Computed values

1. WNi4 [I4/m]: PBEsol volume 11.3 Å³ per atom [measured: volume 11.67 Å³/atom (diffraction)]
2. SnAg3Ba [Fmm2, no. 42]: optPBE-vdW volume 27.0 Å³ per atom
3. TiPdNiIn [F-43m]: r²SCAN volume 15.3 Å³ per atom
4. WMnFeAl [F-43m], -1% biaxial strain in the (001) plane: BEEF-vdW volume 12.5 Å³ per atom
5. NbB2 [R-3m]: LDA volume 10.2 Å³ per atom
6. InVSbF6 [P3, no. 143], +1% biaxial strain in the (0001) plane: r2SCAN+rVV10 volume 16.0 Å³ per atom
7. copper aluminum dioxide (CuAlO2) [Pna21, no. 33]: HSE06 volume 11.1 Å³ per atom [measured: CuAlO2 (R-3m): volume 10.04 Å³/atom (diffraction)]
8. Sc3As2S [P-3m1, no. 164], +1.2% biaxial strain in the (0001) plane: LDA volume 18.6 Å³ per atom
9. ScSrS2Cl [C2/m, no. 12]: r²SCAN volume 26.4 Å³ per atom
10. molybdenum diphosphide (MoP2) [C2/m, no. 12], +1.5% biaxial strain in the (001) plane: r2SCAN+D3(BJ) volume 14.7 Å³ per atom
11. RbBrF2 [R-3m, no. 166]: r2SCAN+D3(BJ) volume 26.5 Å³ per atom
12. ordered Hf0.5Zr1.5PtN [P3m1, no. 156]: MACE-MPA-0 (machine-learned potential) volume 15.8 Å³ per atom
13. Ag3Au [I4/mmm, no. 139]: r²SCAN volume 17.3 Å³ per atom
14. B1 strontium monoxide, -2.4% uniaxial strain along [111]: r²SCAN volume 17.0 Å³ per atom [measured: unstrained SrO (Fm-3m): volume 17.19 Å³/atom (298 K, diffraction)]
15. potassium calcium triiodide (KCaI3) [R-3, no. 148]: HSE06 volume 46.1 Å³ per atom
16. NaCl-type caesium fluoride, +1.6% uniaxial strain along [001]: PET-OMAD-S (machine-learned potential) volume 26.5 Å³ per atom [measured: unstrained CsF (Fm-3m): volume 27.11 Å³/atom (diffraction)]